DFT results

At the PBEsol level, Mo3W3Si2 [#148] (superlattice period 2 + 2) shows a near-Fermi-level density of states (DOS, window half-width ≈ 0.4 eV) of 0.454 states/eV per atom, a Hill shear modulus of 144.7 GPa, an isotropic Young's modulus in the Voigt–Reuss–Hill (VRH) scheme of 370.7 GPa, a Poisson's ratio (Voigt–Reuss–Hill average) of 0.281, an aggregate compressional wave velocity V_P of 6.090 km s⁻¹ and a transverse elastic wave velocity in the polycrystal of 3.364 km s⁻¹.
According to MS1, Fe2Pt2NiAuCu2 [#115] (superlattice period 2 + 2) has a near-Fermi-level density of states (DOS, window half-width ≈ 0.4 eV) of 0.444 states/eV per atom, a spin polarisation of the electronic states near the Fermi level of -40.05 % and a maximum site-projected spin moment of 3.284 μ_B.
At the r²SCAN level, CoNi [#129] (superlattice period 4 + 4) shows a near-Fermi-level density of states (DOS, window half-width ≈ 0.4 eV) of 0.962 states/eV per atom, a spin polarisation of the electronic states near the Fermi level of -73.38 % and a maximum site-projected spin moment of 1.952 μ_B. Experiment gives CoNi (Fm-3m) an ordered moment of 1.8 μB (for Co, neutron diffraction).
At the r²SCAN level, Mg2Cd4AlGa [C2/m] (2 + 2 superlattice) (remark: doubtful: the cells may differ in a second way, such as a distortion that only some of them made, so their differences needn't come from the stated change) shows a near-Fermi-level density of states (DOS, window half-width ≈ 0.4 eV) of 0.265 states/eV per atom.
At the r²SCAN level, Ta2CoAgCu4 [#25] (superlattice period 1 + 1) shows a near-Fermi-level density of states (DOS, window half-width ≈ 0.4 eV) of 0.550 states/eV per atom.
At the HSE06 level, Hf4Au2AlIn [#123] (superlattice period 1 + 1) shows a near-Fermi-level density of states (DOS, window half-width ≈ 0.4 eV) of 0.648 states/eV per atom.
According to PBEsol, FeCo2Si [#225] has a near-Fermi-level density of states (DOS, window half-width ≈ 0.4 eV) of 1.155 states/eV per atom, a spin polarisation of the electronic states near the Fermi level of -67.68 %, a maximum site-projected spin moment of 2.666 μ_B, an E_MCA (positive: easy axis, negative: easy plane) of 0.000 meV per atom, a K_u of 0.000 MJ/m³ and a μ_orb of the most magnetic element of 0.067 μ_B. Experimentally, FeCo2Si (Fm-3m) has an ordered moment of 2.6 μB (L2_1 full Heusler, for Fe, 300 K, XMCD at L2).
According to LDA, LaFeGe [#129] has a near-Fermi-level density of states (DOS, window half-width ≈ 0.4 eV) of 0.948 states/eV per atom.